Computed values

We ran LDA on a freestanding sheet of gallium selenide (+2% in-plane biaxial strain) and found that its valence band maximum below the vacuum level is 5.95 eV.
We ran r²SCAN on VNb$_2$CN$_2$ (P3m1) and found that its electronic DOS in a window of about ±0.2 eV centered on the Fermi energy is 0.543 states/eV per atom.
When intermetallic CaCd$_9$Co$_2$ (P6/mmm) is calculated with LDA, the electronic DOS in a window of about ±0.4 eV centered on the Fermi energy is 0.690 states/eV per atom, the spin polarization near E$_F$ is -32.51 % and the largest local spin magnetic moment μ$_{spin}$ is 0.802 μ_B.
We ran MACE-MPA-0 (machine-learned potential) on alpha-cobalt (remark: without LO-TO splitting) and found that its highest optical phonon frequency at Γ is 246 cm⁻¹.
When ordered NiGe$_{0.25}$Si$_{0.75}$ (R3) is calculated with PET-OMat-S (machine-learned potential), the cell volume per atom is 11.9 Å³/atom.
When HfZrVTe6 (P3m1) is calculated with LDA, the net magnetization is 0.13 Bohr magnetons per atom.
When hexagonal gallium telluride is calculated with PBE+D3, the calculated E$_g$ is 0.19 eV. In the lab, GaTe (P63/mmc) shows a smallest direct gap of 1.45 eV (film, optical transmission).
We ran rigid-ion Morse (force field) on GeZr$_4$O$_{10}$ (I4/mmm) (P = 8 GPa) and found that its cell volume per atom is 10.4 Å³/atom.